{"compound": "Cs2TeCl4Br2", "space_group": "I4/mmm", "system": "(100) surface, 7.5 Å film", "method": "HSE06", "calculated band gap [eV]": 3.43}
{"compound": "(100)-oriented Ag1 Fe2 Pd6 surface", "space_group": "C2/m", "system": "8.1 Å film", "method": "HSE06", "calculated band gap [eV]": 0.00}
{"compound": "Pt2 Rh1 Zn1", "system": "film with its surfaces parallel to the (100) planes, about 8 Å thick ({110} on the underlying tetragonal axes)", "method": "LDA", "calculated band gap [eV]": 0.00}
{"compound": "ordered InSe0.5S0.5", "space_group": "P2/m", "method": "HSE06", "calculated band gap [eV]": 1.17}
{"compound": "YScN2", "space_group": "I41/amd", "system": "(001) surface, 7.0 Å film", "method": "HISS", "calculated band gap [eV]": 1.90}
{"compound": "SrMg2InGe", "space_group": "I4mm", "method": "HSE06", "calculated band gap [eV]": 0.00}
{"compound": "(100)-oriented Al5 Au1 Pt1 Sr1 surface", "space_group": "Imm2", "system": "6.2 Å film", "method": "vdW-DF2", "calculated band gap [eV]": 0.00}
{"compound": "(100)-oriented As2 Ga2 In3 Sb3 surface", "space_group": "I-4m2", "system": "8.7 Å film", "method": "PBEsol", "calculated band gap [eV]": 0.33}
{"compound": "(110)-oriented Cu2 Mg1 Sc1 surface", "space_group": "Fm-3m", "system": "6.7 Å film", "method": "HSE06", "calculated band gap [eV]": 0.00}
{"compound": "(100)-oriented Ga2 Mg1 Sr1 Zn1 surface", "space_group": "I-4m2", "system": "4.4 Å film", "method": "r2SCAN", "calculated band gap [eV]": 0.00}
{"compound": "germanium nitride (Ge3N4)", "system": "film with its surfaces parallel to the (0001) planes, about 8 Å thick, with As for the outermost N", "method": "LDA", "calculated band gap [eV]": 0.81}
{"compound": "Al1 Cu5 Ni2 Pt2", "space_group": "C2", "method": "HSE06", "calculated band gap [eV]": 0.00}
{"compound": "Ge3Se4", "space_group": "C2/m", "system": "(110) surface, 10.7 Å film", "method": "HSE06", "calculated band gap [eV]": 0.00}
{"compound": "Ag12 Ga3 Pt1", "space_group": "Im-3m", "method": "PBEsol", "calculated band gap [eV]": 0.00}
{"compound": "(11-20)-oriented Ag2 Au1 In1 surface", "space_group": "P-3m1", "system": "9.1 Å film", "method": "HSE06", "calculated band gap [eV]": 0.00}
{"compound": "(11-20)-oriented Bi1 C2 In1 Nb4 surface", "space_group": "P-6m2", "system": "6.5 Å film", "method": "PBEsol", "calculated band gap [eV]": 0.00}
{"compound": "Bi1 K2 Na1", "space_group": "P63/mmc", "method": "HISS", "calculated band gap [eV]": 0.62}
{"compound": "FePt5", "space_group": "P4/mmm", "system": "(110) surface, 5.8 Å film", "method": "r2SCAN", "calculated band gap [eV]": 0.00}
{"compound": "(10-10)-oriented Co1 Ir2 Sc3 surface", "space_group": "P-3m1", "system": "3.9 Å film", "method": "HISS", "calculated band gap [eV]": 0.00}
{"compound": "Mo1 Pd1 Pt1", "system": "film with its surfaces parallel to the (110) planes, about 11 Å thick (on the ordered crystal's own axes)", "method": "HSE06", "calculated band gap [eV]": 0.00}
{"compound": "perite (PbBiO2Cl)", "system": "(110) facet, 5.1 Å film", "method": "r2SCAN", "calculated band gap [eV]": 3.34, "lab value": "PbBiO2Cl (Cmcm): optical gap 2.45 eV (at an unstated temperature, by diffuse reflectance, on a powder)"}
{"compound": "(11-20)-oriented F6 Mn1 Sr1 surface", "space_group": "R-3m", "system": "10.7 Å film", "method": "r2SCAN", "calculated band gap [eV]": 3.00}
{"compound": "K1 S2 Se2 Si1 Y1", "space_group": "P21", "method": "r2SCAN50", "calculated band gap [eV]": 6.05}
{"compound": "(110)-oriented Rb2 Te5 surface", "space_group": "C2/m", "system": "20.2 Å film", "method": "HSE06", "calculated band gap [eV]": 1.28}